| Compound | Symmetry | System | Method | Remark | Result | lab value |
|---|---|---|---|---|---|---|
| In3Lu | Pm-3m | - | MS2 | - | mean atomic volume 23.2 Å3/atom | volume = 23.59 Å³/atom (diffraction) |
| IrRu3Si4 | R3 | interstitial hydrogen atom (H_i) | r²SCAN | - | interstitial hydrogen binding energy -0.95 eV; effective volume of one added hydrogen atom 3.4 Å^3; net cell magnetic moment change ΔM for one added H atom 1.1 Bohr magnetons | - |
| Cu4NdP2 | Pnnm | - | LDA | - | B_0 148 GPa | - |
| MgGa2O4 | R-3 | - | HSE | - | magnetization M 0.00 μ_B/atom | - |
| Ag8Cd3MnS4SiSn3Te12 | Pm | - | r2SCAN+rVV10 | - | enthalpy of formation -0.26 eV/atom | - |
| Cu3K3Nb2O2Te6 | I213 | - | HSE | - | theoretical bandgap 2.00 eV | - |
| CNb2Tl | R-3m | - | r²SCAN | - | B_0 153 GPa | - |
| Ge2SSeSn2Te2 | Pmc21 | - | optB86b-vdW | - | enthalpy of formation -0.28 eV/atom | - |
| MgPt2Ru2IrO12 | Cmmm | - | r²SCAN | the magnetic order is undecided | site magnetic moment (max.) 0.46 Bohr magnetons; magnetisation μ_0M 0.00 T; Fermi-level spin polarization magnitude 0.00 %; ferromagnetic stabilization energy relative to the lowest competing magnetic order -11 meV per magnetic atom | - |
| N4NaSi6 | P1 | neutral nitrogen vacancy (VN), N-rich | r²SCAN | - | defect formation enthalpy ΔH_f 4.37 eV | - |
| AlSSi2 | P-3m1 | - | r²SCAN | - | mean atomic volume 21.6 Å3/atom | - |
| CoSbSe | Pmn21 | (110) surface | RPBE | - | DFT (RPBE) adsorption energy for H* 0.02 eV | - |